First-principles data

| Crystal | Space group | System | Theory | Remark | Result | measured |
|---|---|---|---|---|---|---|
| NbRu₁₁ | R32, #155 | - | GFN1-xTB (tight binding) | - | lowest optical phonon at the zone centre (negative if imaginary) 103.6 cm⁻¹ | - |
| cristobalite-type BPO₄ | I4̄, #82 | (001) plane strained biaxially by +0.75% | DFT (PBEsol) | without LO-TO splitting | top optical phonon 1101 cm-1 | - |
| Ba₄Cu₂O₃Se₃ | Cm, #8 | - | r²SCAN+D4 | - | energy of formation -1.8 eV/atom | - |
| K₂ZrWO₆ | P4/mmm, #123 | - | DFT (PBE) | doubtful: it includes the strain energy of another functional's geometry | energy of formation -2.4 eV/atom | - |
| Sn₃S₄Se₂ | P3̄m1, #164 | (0001) plane strained biaxially by +0.75% | PBE+D3(BJ) | - | mean electron mass 0.35 m_e | - |
| TaC | Fm3̄m, #225 | using the ZrC cell parameters | PBE+SOC | - | density of states at the Fermi level 0.367 states/eV per atom; mean Fermi velocity 8.647 10⁵ m/s | - |
| MgGeO₂ | Cmc2₁, #36 | - | MACE-MPA-0 (machine-learned potential) | doubtful: it relaxed to a cell whose proportions differ from the given one's by over 8% | energy of formation -1.8 eV/atom | - |
| VSe | Cmcm, #63 | - | WC | - | computed band gap 0.5 eV | - |
| Hf₂Ta₃C₅ | R3̄m, #166 | +0.5% [11̄00] uniaxial strain | PET-OMat-S (machine-learned potential) | - | energy relative to the unstrained cell 0.385 meV/atom; uniaxial stress, positive in tension 2.115 GPa | - |
| tetragonal Pt₂Si | - | (001) plane strained biaxially by +1% | PET-OMAD-S (machine-learned potential) | without LO-TO splitting | top optical phonon 324 cm-1 | - |
| YLuO₃ | R32, #155 | - | DFT (PBE) | - | energy of formation -3.5 eV/atom | - |
| RbZn₄As₃ | P4/mmm, #123 | -1.6% [110] uniaxial strain | hybrid DFT (HSE06) | - | computed band gap 0.7 eV | unstrained RbZn4As3 (P4/mmm): band gap 0.58 eV (polycrystal, Arrhenius fit of intrinsic resistivity above 595 K) |
| Mg3Se2Te | P3m1 | - | DFT (PBEsol) | - | volume 28 Å³/atom | - |
| Al4In7GaN12 | P3m1 | - | revPBE | doubtful: it includes the strain energy of another functional's geometry | energy of formation -0.2 eV/atom | - |
| ScMn₅Sn₂C₂ | I4/mmm, #139 | - | DFT (PBEsol) | - | energy of formation 0.0 eV/atom | - |
| KSbHf₂O₆ | I4̄2m, #121 | - | MACE-MPA-0 (machine-learned potential) | - | energy of formation -2.7 eV/atom | - |
| SbB5N6 | Amm2 | - | PBE+D2 | - | density of states within about 0.4 eV of the Fermi level 0.202 states/eV per atom | - |
| ordered Hg₀.₅Cd₀.₅S | P6₃mc, #186 | strained +0.75% in shear between [0001] and [112̄0] | Stillinger-Weber (force field) | - | energy relative to the unstrained cell 0.129 meV/atom; shear stress 0.222 GPa | - |
| HfZrTiSe₆ | - | 2D sheet, strained -0.75% along both in-plane axes | WC | - | work function 5.2 eV | - |
| Al2B2N3Sb | Amm2 | at 4 GPa | r²SCAN+rVV10 | - | density of states within about 0.2 eV of the Fermi level 0.151 states/eV per atom | - |
| ZnGeO2 | C2/m | at 3 GPa | GLLB-SC | - | computed smallest direct gap 2.638 eV | - |
| GeBiSbTe₄ | - | 2D sheet, uniaxial strain εyy = -2%, y in-plane and ⊥ shortest lattice vector | DFT (PBEsol) | doubtful | ionization energy 5.2 eV | - |
| Rb₂SrCaBr₆ | P2₁/c, #14 | - | SevenNet-0 (machine-learned potential) | - | lowest optical phonon at the zone centre (negative if imaginary) 18.40 cm⁻¹ | - |
| tetragonal NaNbO₃ | P4/mbm, #127 | (100) plane strained biaxially by +1% | DFT (PBEsol) | doubtful | hole mass (harmonic mean over directions) 1.648 m_e | - |